Calculated properties

monoclinic Cs<sub>2</sub>HfS<sub>3</sub> (P2<sub>1</sub>/m), -2.25% uniaxial strain along [001] by SevenNet-l3i5 (machine-learned potential) -> E<sub>strain</sub> 1.647 meV atom⁻¹, uniaxial stress σ (positive in tension) -0.750 GPa
delta-MoN (P63mc), +1% biaxial strain in the (0001) plane by PET-OMat-S (machine-learned potential) -> E<sub>strain</sub> 3.272 meV atom⁻¹, avg. in-plane stress (+ = tension) 5.098 GPa
DyNi4P12 (Im-3) by GGA-PBE -> cell volume per atom 15 Å^3/atom
orthorhombic Co<sub>3</sub>Pd (Imm2), spins alternating (100) planes by GGA-PBEsol -> density of states within about 0.4 eV of the Fermi energy 1.944 states/eV per atom, maximum local spin moment 1.624 μB, ΔE vs. the FM-initialized calculation 259.1 meV per Co atom
Nb2Te5 (Cmmm) by GGA-PBEsol -> crystallographic density D<sub>x</sub> 5.739 g/cm3, average nearest-neighbor distance ⟨d<sub>NN</sub>⟩ 2.709 angstrom, cell length a 5.378 angstrom, unit cell dimension b 16.13 angstrom, lattice parameter c 5.497 angstrom, first-shell ⟨d⟩ at the Te site 2.736 angstrom
cubic ordered Al<sub>0.75</sub>Ga<sub>0.25</sub>Sb (P-43m) by GGA-PBEsol -> cell volume per atom 29 Å^3/atom
orthorhombic MgZnHgTe<sub>3</sub> (Imm2), -1% biaxial strain in the (001) plane by PBE0@PBE -> computed E<sub>g</sub> 2.1 eV
tetragonal ordered W<sub>0.5</sub>Mo<sub>0.5</sub>Se<sub>3</sub> (P4mm) by WC -> E<sub>form</sub> 0.2 eV per atom
cubic HgSO<sub>4</sub> (F-43m) by MACE-MPA-0 (machine-learned potential) -> cell volume per atom 26 Å^3/atom [experiment: HgSO4 (Pmn21): volume 12.65 Å³/atom (diffraction)]
HfTaSi2O8 (C2/m) by PBE+D3(BJ) -> B<sub>0</sub> 63 GPa
trigonal Hf<sub>3</sub>SnTe<sub>8</sub> (P-3m1) by PBE+D3(BJ) -> crystallographic density D<sub>x</sub> 7.899 g/cm3, average nearest-neighbor distance ⟨d<sub>NN</sub>⟩ 2.891 angstrom, cell length a 3.942 angstrom, lattice parameter c 26.16 angstrom, mean distance d<sub>avg</sub> of the 3 nearest atoms from the Te site 2.891 angstrom
tetragonal Sr<sub>2</sub>NiMoO<sub>6</sub> (I4/m), +3% uniaxial strain along [100] by GGA-PBEsol -> cell volume per atom 12 Å^3/atom [experiment: unstrained Sr2NiMoO6 (I4/m): volume 12.16 Å³/atom (diffraction)]
tetragonal Ba<sub>2</sub>ZrSnO<sub>6</sub> (P4/mmm) by GGA-PBE -> cell volume per atom 15 Å^3/atom
rhombohedral Mg<sub>2</sub>CdZn<sub>3</sub>O<sub>6</sub> (R3) by GGA-PBEsol -> cell length a 5.736 angstrom, lattice parameter c 15.71 angstrom, crystallographic density D<sub>x</sub> 5.043 g/cm3, average nearest-neighbor distance ⟨d<sub>NN</sub>⟩ 1.982 angstrom, shortest Cd–neighbor distance in the first coordination shell 2.157 angstrom, distance from Cd to its farthest first-shell neighbor 2.198 angstrom
Ni by LDA -> density of states within about 0.2 eV of the Fermi energy 1.601 states/eV per atom, average Fermi velocity 2.940 10⁵ m/s, spin polarization near the Fermi level -78.53 %, G<sub>VRH</sub> 114.7 GPa, aggregate Young's modulus Y (VRH) 301.5 GPa, C11 353.5 GPa [experiment: shear modulus 85.8 GPa, Young's modulus 210 GPa (298 K), C11 244 GPa (single crystal, 298 K)]
vacancy-ordered double perovskite Cs<sub>2</sub>SnI<sub>6</sub>, -2.25% uniaxial strain along [111], other dimensions held by TPSS -> computed E<sub>g</sub> 0.3 eV
orthorhombic InSbSe<sub>3</sub> (Immm) by GGA-PBEsol -> density of states within about 0.2 eV of the Fermi energy 0.354 states/eV per atom
rhombohedral ordered Sn<sub>0.2</sub>Ge<sub>0.8</sub>S<sub>0.6</sub>Te<sub>0.4</sub> (R3m), -4.5% uniaxial strain along [1-100] by rev-vdW-DF2 -> mean lateral strain ε<sub>lat</sub> 1.809 %
trigonal ordered Cd<sub>0.5</sub>Hg<sub>0.5</sub>Se<sub>0.5</sub>Te<sub>0.5</sub> (P3m1) by Stillinger-Weber (force field) -> cell volume per atom 31 Å^3/atom
SnSi2Ge3 (P3m1) by GGA-PBEsol -> density of states within about 0.2 eV of the Fermi energy 0.056 states/eV per atom
rhombohedral ordered SnSe<sub>0.5</sub>Te<sub>0.5</sub> (R-3m) by GGA-PBE -> cell volume per atom 30 Å^3/atom
monoclinic ordered YTa<sub>0.5</sub>Nb<sub>0.5</sub>O<sub>4</sub> (C2), +2% biaxial strain in the (001) plane by GGA-PBEsol (remark: doubtful) -> average electron effective mass 3.53 m_0
Ga6N5As (Cm) by r²SCAN -> crystallographic density D<sub>x</sub> 6.027 g/cm3, average nearest-neighbor distance ⟨d<sub>NN</sub>⟩ 1.992 angstrom, cell length a 12.29 angstrom, unit cell dimension b 3.314 angstrom, lattice parameter c 7.920 angstrom, ∠(a, c) of the conventional cell 105.8 degrees
CdCoO2 (Pmmm), at 4.5 GPa by GGA-PBE -> maximum local spin moment 2.491 μB